{"formula": "monoclinic CsHSe", "sg": "P21/m, #11", "xc": "r2SCAN+D3(BJ)-ATM", "total (electronic + ionic) dielectric constant": 6}
{"formula": "wurtzite SiC", "case": "+3% [1-100]/[11-20] shear strain", "xc": "r2SCAN+D4", "total (electronic + ionic) dielectric constant": 10, "lab value": "unstrained SiC (phase not stated): static permittivity 9.7 (298 K)"}
{"formula": "trigonal PbSrTeO6", "sg": "P312, #149", "case": "+1.5% [0001]/[11-20] shear strain", "xc": "DFT (PBEsol)", "total (electronic + ionic) dielectric constant": 11}
{"formula": "LiZnNO4", "sg": "I-4", "xc": "DFT (PBEsol)", "total (electronic + ionic) dielectric constant": 7}
{"formula": "cubic BaGeF6", "sg": "Fm-3m, #225", "case": "cell parameters taken from BaSnF6", "xc": "r2SCAN meta-GGA", "total (electronic + ionic) dielectric constant": 6}
{"formula": "tetragonal Al2In2CaBaTe8", "sg": "P422, #89", "xc": "r2SCAN meta-GGA", "total (electronic + ionic) dielectric constant": 12}
{"formula": "orthorhombic Pd3Cs2Se4", "sg": "Fmmm, #69", "xc": "DFT (PBEsol)", "remark": "doubtful", "total (electronic + ionic) dielectric constant": 11, "lab value": "Pd3Cs2Se4 (monoclinic, Cs2Pd3S4 type, C2/m): static permittivity 8 (approximate value)"}
{"formula": "CdZnSSe", "sg": "Pm", "xc": "DFT (PBEsol)", "remark": "doubtful", "total (electronic + ionic) dielectric constant": 10}
{"formula": "rhombohedral ZrLi2Cl6", "sg": "R-3, #148", "xc": "r2SCAN+D3(BJ)-ATM", "total (electronic + ionic) dielectric constant": 8}
{"formula": "rock-salt SrO", "sg": "Fm-3m", "xc": "DFT (PBEsol)", "total (electronic + ionic) dielectric constant": 20, "lab value": "static permittivity 13.3 (273 K, dielectric measurement at 2 MHz)"}
{"formula": "rhombohedral Ag3Rb2KSb2", "sg": "R-3m, #166", "xc": "r2SCAN meta-GGA", "total (electronic + ionic) dielectric constant": 13}
{"formula": "Ta2O5", "sg": "Cmmm", "case": "+1.5% shear strain between [001] and [100]", "xc": "r2SCAN+D3(BJ)", "total (electronic + ionic) dielectric constant": 198, "lab value": "unstrained Ta2O5 (phase not stated): static permittivity 26"}